DFT results

| compound | symmetry | case | observed | method | result |
|---|---|---|---|---|---|
| α-quartz GeO2 | P3121 | +3% biaxial strain in the (0001) plane | unstrained GeO2 (P42/mnm): electronic permittivity = 4.1 (in the basal plane); unstrained GeO2 (hexagonal, P3121): size of the birefringence = 0.04; unstrained GeO2 (quartz, P3121): refractive index = 1.735 | r²SCAN | lowest optical phonon at the zone centre (negative if imaginary) 110.2 cm⁻¹; mean electronic relative permittivity 2.875; long-wavelength refractive index (mean over directions) 1.696; birefringence (extraordinary less ordinary index) 0.010 |
| CaZnP | C2/m, #12 | +3% [010] uniaxial strain | - | HSE06 | lowest optical phonon at the zone centre (negative if imaginary) 122.4 cm⁻¹ |